{"compound": "MgV2O6 (magnesium metavanadate)", "space_group": "C2/m", "method": "rev-vdW-DF2", "calculated E_gap [eV]": 2.60}
{"compound": "Lu2S3 (lutetium sesquisulfide)", "space_group": "C2/c", "method": "r2SCAN+D3(BJ)", "calculated E_gap [eV]": 1.96, "experiment": "Lu2S3 (corundum, R-3c): band gap = 3.18 eV"}
{"compound": "AlBNP", "space_group": "Pmm2", "system": "-1% biaxial strain in the (010) plane", "method": "DFT (LDA)", "calculated E_gap [eV]": 0.00}
{"compound": "Ba2GaO3Cl", "space_group": "P4/nmm", "method": "hybrid DFT (HSE06)", "calculated E_gap [eV]": 3.39}
{"compound": "MgLu2IrO6", "space_group": "R-3", "method": "hybrid DFT (HSE06)", "remark": "doubtful", "calculated E_gap [eV]": 1.52}
{"compound": "Ge6SiC", "space_group": "R3m", "system": "+1% uniaxial strain along [0001], other dimensions held", "method": "DFT (PBEsol)", "calculated E_gap [eV]": 0.00}
{"compound": "K2Ag2ThS4", "space_group": "C2/m", "method": "hybrid DFT (HSE06)", "calculated E_gap [eV]": 2.39}
{"compound": "WIr2Cu", "space_group": "I4/mmm", "method": "hybrid DFT (HSE06)", "calculated E_gap [eV]": 0.00}
{"compound": "MgZn2O3", "space_group": "I-4m2", "system": "+1% biaxial strain in the (001) plane", "method": "DFT (PBEsol)", "calculated E_gap [eV]": 1.40, "experiment": "MgZn2O3 (alloy, P63mc): band gap = 3.99 eV (film, optical transmission)"}
{"compound": "Sn2TiTe6", "space_group": "C2/m", "method": "LDA (VWN)", "calculated E_gap [eV]": 0.00}
{"compound": "ordered Sr0.5Ca0.5Br", "space_group": "R-3m", "method": "BLYP", "remark": "doubtful: it relaxed to a cell whose proportions differ from the given one's by over 8%", "calculated E_gap [eV]": 0.00}
{"compound": "Mg2Pt", "space_group": "I4/mcm", "system": "on the lattice of Mg2Ni", "method": "N12-SX", "calculated E_gap [eV]": 0.00}
{"compound": "RbMgTlF4", "space_group": "I4mm", "system": "+2.4% biaxial strain in the (001) plane", "method": "hybrid DFT (HSE06)", "calculated E_gap [eV]": 5.52}
{"compound": "ZrTi2N", "space_group": "C2/m", "method": "HISS", "calculated E_gap [eV]": 0.00}
{"compound": "Cs2H6GeO6", "space_group": "R-3", "method": "DFT (r2SCAN)", "calculated E_gap [eV]": 4.68}
{"compound": "Sr2AlNbO6 (strontium aluminum niobate)", "space_group": "I4/m", "method": "DD-RSH-CAM", "calculated E_gap [eV]": 5.71}